crystal; case; method; volume [A^3/atom]; lab value
cubic GaAs; (001) in-plane biaxial strain of +4.5%; Tersoff (force field); 23.7; unstrained GaAs (F-43m): volume = 22.59 Å³/atom (diffraction)